First-principles data

| Formula | Symmetry | Theory | Remark | E_form [eV atom⁻¹] | experiment |
|---|---|---|---|---|---|
| TiAuNiAl | F-43m, no. 216 | DFT-PBEsol | - | -0.50 | - |
| Ba₃Y | Fm-3m, no. 225 | rMS-RPBEl | - | 0.23 | - |
| BaV2O6 | Pbam | DFT (r2SCAN) | - | -2.77 | BaV2O6 (C222): formation enthalpy -2280 kJ/mol (298 K, thermochemical tables) |
| In2Al2PAs3 | R3m | r²SCAN+D3(BJ)+SOC | doubtful: it includes the strain energy of another functional's geometry | -0.47 | - |
| VSnO₂ | R-3m, no. 166 | DFT-PBEsol | - | -1.69 | - |
| VTiSiGe3 | C2 | PET-OMAD-S (machine-learned potential) | - | -0.43 | - |
| CsBeAs | C2/m, no. 12 | hybrid DFT (HSE06) | doubtful: it includes the strain energy of another functional's geometry | -0.51 | - |
| BaHfSb₂O₈ | C2/m, no. 12 | r²SCAN+D3(BJ) | doubtful: it includes the strain energy of another functional's geometry | -2.27 | - |
| Sr₂ZnPbS₄ | P2/m, no. 10 | DFT (r2SCAN) | - | -1.46 | - |
| Ag2InGaSe4 | I-42m | PET-OMat-S (machine-learned potential) | - | -0.42 | - |
| Rb₂PdCl₂FBr | Amm2, no. 38 | PET-MAD-S 1.6+D3(BJ) (machine-learned potential) | - | -1.81 | - |
| KLaPbF₆ | P3, no. 143 | PBEsol+D3(BJ) | doubtful | -3.46 | - |
| Ti2IrSi3 | P4/mmm | rev-vdW-DF2 | - | -0.48 | - |
| Mg₂Zn₃S₄Se | R3m, no. 160 | DFT (r2SCAN) | - | -1.22 | - |
| Ca3AlGa2Si2NbO14 | C2 | r²SCAN+D3(BJ) | doubtful: it includes the strain energy of another functional's geometry | -3.04 | - |
| Cd₄SSe₂Te | Amm2, no. 38 | DFT-PBEsol | - | -0.51 | - |